Computed values

According to HSE06, Sn5SeS4 (C2/m) has a computed VBM–CBM gap of 0.00 eV. Experimentally, SnS0.8Se0.2 (alloy, orthorhombic, Pnma) has a smallest direct gap of 1.2 eV (film, UV-Vis transmission).
According to r2SCAN, Bi₃Nb₁₂Sb (Pmmm, orthorhombic) has a computed VBM–CBM gap of 0.00 eV.
At the r2SCAN level, AuSr₂Ge (P4/mmm, tetragonal) shows a computed VBM–CBM gap of 0.00 eV.
According to GW (G0W0 from r2SCAN), ordered Mg₀.₅Zn₀.₅S (P-4m2, tetragonal) has a computed VBM–CBM gap of 4.49 eV.
According to HSE06, DBTTF (C₁₄H₈S₄) (P-1, triclinic) has a computed VBM–CBM gap of 2.77 eV.
At the HSE06 level, PtLa₆Se₅ (C2/m, monoclinic) shows a computed VBM–CBM gap of 0.00 eV.
At the r2SCAN level, Ga₂Cu (Fm-3m, cubic) shows a computed VBM–CBM gap of 0.00 eV.
According to r2SCAN, AuPdTiHf (P4mm, tetragonal) has a computed VBM–CBM gap of 0.00 eV.